* Fe5Ni6Cu (Cmmm): r2SCAN average Bader charge of Fe 0.37 e, average Bader charge of Ni -0.29 e, average Bader charge of Cu -0.11 e
* Mg2RhPd9 (P4/mmm): r2SCAN principal component of the electric field gradient at the magnesium site 0.05 ×10²¹ V/m², EFG asymmetry (Mg) 0.00, Mg NQCC (absolute value) 0.263 MHz, highest nuclear quadrupole resonance frequency of magnesium 0.079 MHz, principal component of the electric field gradient at the rhodium site -1.24 ×10²¹ V/m², EFG asymmetry (Rh) 0.00
* La12Co5Ni (C2/m): r2SCAN+rVV10 per-atom electron population of the occupied La(5d) states 2.2, lanthanum 5d band centre (filled states only, Fermi level at zero) -1.65 eV, per-atom electron population of the occupied La(4f) states 0.2, lanthanum 4f band centre (filled states only, Fermi level at zero) -1.45 eV, per-atom electron population of the occupied Co(3d) states 8.0, cobalt 3d band centre (filled states only, Fermi level at zero) -1.68 eV
* Sc5Bi3 (Pnma): r2SCAN magnetization 0.083 T, DOS spin polarization at EF -10 %
* HfPtSi (Pnma): r2SCAN DOS at the Fermi level 0.067 per eV per atom
* C12H12ClNO2S3 (P-1): r2SCAN+rVV10 nearest-neighbour bond length d(C–S) 1.64 Å, nearest-neighbour bond length d(C–Cl) 1.73 Å
* MgPd4P2 (Cmmm): r2SCAN DOS at the Fermi level 0.33 per eV per atom
* Ta4Ir5In (Pmmm): r2SCAN plasma frequency 5.27 eV, square root of the mean-square Fermi velocity 4.93 ×10⁵ m/s, figure of merit ρ0λ 9.62 ×10⁻¹⁶ Ω m², plasma frequency along the direction where it is lowest 2.61 eV, max. plasma freq. 6.63 eV, product of resistivity and electron mean free path along the most favourable axis 6.07 ×10⁻¹⁶ Ω m²
* CsZnTiOF5 (Imma): HSE06 theoretical smallest direct gap 4.93 eV, theoretical fundamental gap including spin–orbit effects 4.92 eV
* Pd3Pt4Sb (I4/mmm): r2SCAN reflectance at a wavelength of 450 nm 61 %, reflectance at a wavelength of 550 nm 63 %, reflectance at a wavelength of 633 nm 67 %, reflectance at a wavelength of 650 nm 67 %
* MnCoSi (P-62m): r2SCAN cell volume per atom 12.0 Å3/atom [experiment: MnCoSi (Pnma): volume = 12.34 Å³/atom (diffraction)]
* K2CeHo2S6 (C2/m): r2SCAN+rVV10 shifted to the HSE06 gap long-wavelength limit of the optical refractive index n∞ 2.19, clamped-ion dielectric permittivity ε(∞) 4.79, optical constant n at 589 nm 2.35, static electronic birefringence 0.214, birefringence Δn at 589 nm 0.315, absorption threshold for vertical transitions at α = 1 μm⁻¹ 2.71 eV
* Sr2MgPtO6 (R-3): r2SCAN Sr 4d partial density of states at the Fermi level per eV per Sr atom 0.061, Pt 5d partial density of states at the Fermi level per eV per Pt atom 1.07, O 2p partial density of states at the Fermi level per eV per O atom 0.33
* Sc3Ga4 (Immm): r2SCAN average Bader charge of Sc 1.40 e, average Bader charge of Ga -1.05 e
* TlPdGaF6 (P312): r2SCAN per-atom electron population of the occupied Ga(4s) states 0.4, normalized first moment of the occupied Ga 4s projected density of states about the VBM -6.66 eV, per-atom electron population of the occupied Ga(4p) states 0.6, normalized first moment of the occupied Ga 4p projected density of states about the VBM -4.74 eV, per-atom electron population of the occupied F(2p) states 5.6, normalized first moment of the occupied F 2p projected density of states about the VBM -3.55 eV
* Ti5W (P-62m): r2SCAN plasma frequency 3.20 eV, square root of the mean-square Fermi velocity 2.20 ×10⁵ m/s, figure of merit ρ0λ 11.3 ×10⁻¹⁶ Ω m², plasma frequency along the direction where it is lowest 3.01 eV, max. plasma freq. 3.54 eV, product of resistivity and electron mean free path along the most favourable axis 8.90 ×10⁻¹⁶ Ω m²